compound & space group & system & functional & result & lab value \\
\hline
tetragonal Al3BN2P2 & #115 & - & rev-vdW-DF2 & lowest optical phonon at the zone centre (negative if imaginary) 175.8 cm⁻¹ & - \\
trigonal Zn4SSeTe2 & #156 & - & PET-MAD-S 1.6 (machine-learned potential) & lowest optical phonon at the zone centre (negative if imaginary) 38.93 cm⁻¹; mean lattice thermal conductivity at 300 K 9.373 W/(m K); lattice thermal conductivity across the c axis at 300 K 10.00 W/(m K); lattice thermal conductivity along the c axis at 300 K 8.112 W/(m K); mean lattice thermal conductivity at 300 K with a single isotope of each element 9.676 W/(m K) & - \\
ScAgIn2 & Fm-3m & - & PBEsol & lowest optical phonon at the zone centre (negative if imaginary) 89.25 cm⁻¹ & - \\
β-silicon nitride & - & +1.5% biaxial strain in the (0001) plane & PBEsol & lowest optical phonon at the zone centre (negative if imaginary) 182.9 cm⁻¹; mean lattice thermal conductivity at 300 K 167.4 W/(m K); lattice thermal conductivity across the c axis at 300 K 119.0 W/(m K); lattice thermal conductivity along the c axis at 300 K 264.1 W/(m K); mean lattice thermal conductivity at 300 K with a single isotope of each element 175.0 W/(m K) & unstrained Si3N4 (P63/m): thermal conductivity 69 W/(m K) (in the basal plane, 300 K); unstrained Si3N4 (β, P63/m): thermal conductivity 0.3 W/(cm K) (ceramic, 298 K, hot-pressed), thermal conductivity 180 W/(m K) (single crystal, along c, single grain within a sintered ceramic, thermoreflectance microscopy) \\